Calculated properties

When LiZn2AlS4 [No. 31] is calculated with DFT (r2SCAN), the volume is 19.6 Å³ per atom.
We ran DFT (r2SCAN) on Ba7LaTa15TcO48 [No. 143] (remark: the magnetic order is undecided) and found that its magnetic moment is 0.04 μB per atom.
We ran an estimate of Ce³⁺'s light (r²SCAN+U ΔSCF and a learned potential's force constants) on CaAlO(BO3) [No. 37] and found that its estimated Stokes shift of Ce³⁺ is 0.23 eV and its estimated width of each of Ce³⁺'s two emission bands at 300 K is 196 meV.
We ran DFT (r2SCAN) on Li3Cd2SbO6 [Fddd] and found that its electronic permittivity by r2SCAN is 4.02.
We ran r²SCAN+rVV10 on GaVO3(OH)2 [No. 2] and found that its magnetic moment is 0.00 μB per atom.
We ran hybrid DFT (HSE06) on Cu2BeGeS4 [No. 31] and found that its magnetic moment is 0.00 μB per atom.
We ran DFT (r2SCAN) on Hg3Ga2S6 [P21] and found that its density is 5.85 g/cm³, its energy above competing phases is 30 meV/atom and its cohesive energy is 2.72 eV/atom.
When ordered Rb0.5Li0.5Sn [No. 2] is calculated with r²SCAN+rVV10, the formation energy is -0.30 eV per atom.
We ran r²SCAN+U on CuMg6Ni11O18 [No. 2] and found that its largest atomic moment is 1.67 μB and its magnetisation is 0.04 T.
We ran rev-vdW-DF2 on Pt4Br7F9 [P2] and found that its density is 6.89 g/cm³ and its energy above competing phases is 42 meV/atom.
When AuSbTeO6 [C2] is calculated with DFT (r2SCAN), the shear modulus is 25 GPa and the Young's modulus is 65 GPa.
We ran HSEsol on Pb29TeSe30 [No. 83] and found that its formation energy is -0.56 eV per atom.
We ran DFT (r2SCAN) on TiW8Si [No. 65] and found that its shear modulus is 98 GPa and its Young's modulus is 262 GPa.
When a (010)-oriented surface of silver tetrafluoroaurate (AgAuF4) [No. 36] is calculated with r²SCAN+rVV10, the semilocal ionisation energy is 7.34 eV and the semilocal electron affinity is 5.98 eV.
When Zr3TeO8 [No. 7] is calculated with DFT (r2SCAN), the density is 5.93 g/cm³ and the cohesive energy is 6.52 eV/atom.
We ran DFT (r2SCAN) on a (001)-oriented surface of WPt8Cu [No. 139] and found that its surface energy is 1.81 J/m².
We ran GW (G0W0 from r²SCAN) on zinc germanium nitride (ZnGeN2) [No. 122] (start: r²SCAN) and found that its calculated band gap is 3.21 eV. Experiment gives ZnGeN2 (orthorhombic, Pna21) a band gap of 3.3 eV.
When Au2Cd [No. 63] is calculated with DFT (r2SCAN), the shear modulus is 21 GPa and the Young's modulus is 60 GPa.
When tetragonal chalcocite (copper(I) sulfide) is calculated with r²SCAN+rVV10, the formation energy is -0.20 eV per atom. Experimentally, Cu2S (α) has a formation enthalpy of -79.5 kJ/mol (298.15 K).
We ran GW (G0W0 from r²SCAN) on Y7Bi3O10Cl10 [No. 6] (start: r²SCAN) and found that its calculated band gap is 5.71 eV.
We ran HSE06 with spin-orbit coupling on BeTe [P63mc] and found that its calculated band gap is 2.55 eV. Experiment gives BeTe (F-43m) a band gap of 2.8 eV (indirect).
When the (112) surface of Ni2Cu4InSb [P-4m2] is calculated with DFT (r2SCAN) (remark: on (112), nearest to Ni), the barrier to splitting gaseous H2 in r2SCAN is 0.12 eV.
We ran DFT (r2SCAN) on the (110) surface of RbTiO3 [C2/m] and found that its surface energy is 0.49 J/m².
When Sr2Ca5Zn2As2Se6 [P-3m1] is calculated with r²SCAN+rVV10, the bulk modulus is 55 GPa.
We ran DFT (r2SCAN) on KMg6Hf11Cd3ZnB30 [P31m] and found that its mean surface energy of the equilibrium shape is 0.68 J/m², its share of the equilibrium shape on its main form of face is 79 %, its flatness of the equilibrium shape is 7.29, its elongation of the equilibrium shape is 1, its sphericity of the equilibrium shape is 0.52 and its formation energy of a 5 nm particle is -0.551 eV per atom.
We ran DFT (r2SCAN) on Pt2Nb14N13 [No. 156] and found that its bulk modulus is 303 GPa.
We ran r²SCAN+rVV10 on Rh4SnBi4Sb3 [P1] and found that its bulk modulus is 104 GPa.
We ran hybrid DFT (HSE06) on KAlTe2 [No. 140] and found that its calculated least direct gap is 2.59 eV, its calculated band gap with spin-orbit coupling is 2.33 eV, its density is 4.06 g/cm³ and its energy above competing phases is 11 meV/atom.
When TaMoN [No. 129] is calculated with revTPSS, the density is 13.15 g/cm³ and the states at Fermi level is 0.24 per eV per atom.
We ran DFT (r2SCAN) on SrLaAgTe3 [No. 62] and found that its calculated least direct gap is 1.42 eV and its calculated band gap with spin-orbit coupling is 1.22 eV.
We ran r²SCAN+U on YCu31O48 [No. 146] and found that its magnetic moment is 0.03 μB per atom.
When Zn8FeGa3O9N3 [No. 1] is calculated with DFT (r2SCAN), the density is 5.72 g/cm³, the energy above competing phases is 50 meV/atom, the cohesive energy is 4.03 eV/atom and the states at Fermi level is 0.18 per eV per atom.